When ZrSiC2 (P3m1) is calculated with PET-OMat-S (machine-learned potential), the volume is 13.5 Å³ per atom. In the lab, Pt (Fm-3m) shows a volume of 15.09 Å³/atom (diffraction). We ran EAM (force field) on fcc Pt and found that its volume is 15.7 Å³ per atom.